DFT results

rhombohedral K3B6O10Cl (R3m), barium-for-potassium substitution, 1 of 9 replaced by PBEsol -> calculated widest band gap in the vicinity of the Fermi level 4.310 eV, calculated HOMO-LUMO gap 0.857 eV
triclinic SrBiVO5 (P-1), chlorine-for-oxygen substitution (site 3 of 5), 1 of 20 replaced by HSE06 -> calculated widest band gap in the vicinity of the Fermi level 2.279 eV, calculated HOMO-LUMO gap 1.580 eV, net spin magnetisation per cell 1 μ_B, largest atomic spin magnetic moment 0.168 μ_B
chalcopyrite ZnSiAs2, gold-for-silicon substitution, 1 of 10 replaced by PBEsol -> calculated widest band gap in the vicinity of the Fermi level 0.729 eV, calculated HOMO-LUMO gap 0.000 eV; vs experiment: undoped ZnSiAs2 (chalcopyrite, I-42d): band gap 1.7 eV (298 K)
beta2-Na2ThF6, neutral fluorine vacancy (12-fold site), 27-atom host supercell by r2SCAN -> calculated widest band gap in the vicinity of the Fermi level 5.553 eV, calculated HOMO-LUMO gap 1.285 eV
tetragonal ordered Cd0.25Hg0.375Zn0.375S (P-4), antimony-for-cadmium substitution (site 1 of 2), 1 of 4 replaced by r2SCAN -> calculated widest band gap in the vicinity of the Fermi level 0.806 eV, calculated HOMO-LUMO gap 0.000 eV
orthorhombic LaO2 (Immm) by DD-PBE0 -> calculated widest band gap in the vicinity of the Fermi level 5.415 eV, calculated HOMO-LUMO gap 5.415 eV
orthorhombic AgTe3I (Pmna), selenium-for-tellurium substitution (3-fold site), 1 of 24 replaced by HSE06 -> calculated widest band gap in the vicinity of the Fermi level 1.699 eV, calculated HOMO-LUMO gap 1.699 eV
trigonal SrSn2Se3 (P-3m1), neutral tin vacancy, 24-atom host supercell by HSE06 -> calculated widest band gap in the vicinity of the Fermi level 0.552 eV, calculated HOMO-LUMO gap 0.472 eV
orthorhombic Li2SrAsH (Cmcm) by LDA -> calculated widest band gap in the vicinity of the Fermi level 1.051 eV, calculated HOMO-LUMO gap 1.051 eV
tetragonal MgTl2SiTe4 (I-42m), neutral tellurium vacancy, 32-atom host supercell by HSE06 -> calculated widest band gap in the vicinity of the Fermi level 0.892 eV, calculated HOMO-LUMO gap 0.892 eV
Al3B2N5 (R3m) by PBE0 -> calculated widest band gap in the vicinity of the Fermi level 5.048 eV, calculated HOMO-LUMO gap 5.048 eV
B1 PbTe, rhenium-for-lead substitution, x_Re = 6.25% by HSE03 (remark: doubtful) -> calculated widest band gap in the vicinity of the Fermi level 0.280 eV, calculated HOMO-LUMO gap 0.280 eV; vs experiment: undoped PbTe (cubic, Fm-3m): band gap 0.31 eV (298 K)
hexagonal La3VAlS7 (P63), neutral sulfur vacancy (site 1 of 3), 24-atom host supercell by PBE0 (remark: not the ground state) -> calculated widest band gap in the vicinity of the Fermi level 2.651 eV, calculated HOMO-LUMO gap 2.651 eV, net spin magnetisation per cell 6 μ_B, largest atomic spin magnetic moment 2.517 μ_B
trigonal ScInAlN3 (P3m1), lead-for-indium substitution (site 1 of 2), 1 of 6 replaced by LDA (remark: doubtful: the moment doesn't fit the electron count, so bands are partly filled on this k-mesh) -> calculated widest band gap in the vicinity of the Fermi level 0.636 eV, calculated HOMO-LUMO gap 0.000 eV
monoclinic AuCuSeS3 (P21/m), gallium-for-selenium substitution, x_Ga = 25% by HSE06 -> calculated widest band gap in the vicinity of the Fermi level 0.891 eV, calculated HOMO-LUMO gap 0.000 eV
hexagonal Cs3AuO (P63/mmc) by LDA -> calculated widest band gap in the vicinity of the Fermi level 1.336 eV, calculated HOMO-LUMO gap 1.336 eV
orthorhombic Ag2SnSe3 (Fdd2) by HISS (remark: doubtful) -> calculated widest band gap in the vicinity of the Fermi level 0.632 eV; vs experiment: Ag2SnSe3 (phase not stated): band gap 0.81 eV (293 K, photoelectric measurements)
monoclinic ordered In0.125Al0.875P0.5As0.5 (Pm) by HSE06 -> calculated widest band gap in the vicinity of the Fermi level 2.297 eV, calculated HOMO-LUMO gap 2.297 eV
GaS (R-3m), Be substituting for S, 1 in 14 by DD-r²SCANH -> calculated widest band gap in the vicinity of the Fermi level 2.138 eV, calculated HOMO-LUMO gap 2.138 eV; vs experiment: GaS (3-layer polytype, R-3m): band gap 2.55 eV (film, room-temperature photoluminescence)
tetragonal ordered Cs0.5Rb0.5CaBi (P4mm), neutral bismuth self-interstitial, 24-atom host supercell by r²SCAN+D4 -> calculated widest band gap in the vicinity of the Fermi level 0.396 eV, calculated HOMO-LUMO gap 0.000 eV
orthorhombic ordered PbS0.25Se0.75 (Pmm2), neutral sulfur self-interstitial, 32-atom host supercell by r²SCAN+rVV10 -> calculated widest band gap in the vicinity of the Fermi level 0.412 eV, calculated HOMO-LUMO gap 0.412 eV
rhombohedral FrSbO3 (R-3) by RS-DDH -> calculated widest band gap in the vicinity of the Fermi level 5.496 eV, calculated HOMO-LUMO gap 5.496 eV
α-quartz GeO2 (P3121), Zn substituting for Ge, 1 in 9 by DD-r²SCANH -> calculated widest band gap in the vicinity of the Fermi level 2.898 eV, calculated HOMO-LUMO gap 2.842 eV, net spin magnetisation per cell 2 μ_B, largest atomic spin magnetic moment 0.760 μ_B; vs experiment: undoped GeO2 (hexagonal, quartz type, P3121): band gap 6.6 eV
cubic Ca6TiO8 (Fm-3m), neutral antisite titanium on the calcium sublattice, 30-atom host supercell by HSE06 (remark: doubtful: the cells may be in different spin or electronic states, so their differences needn't come from the stated change) -> calculated widest band gap in the vicinity of the Fermi level 1.613 eV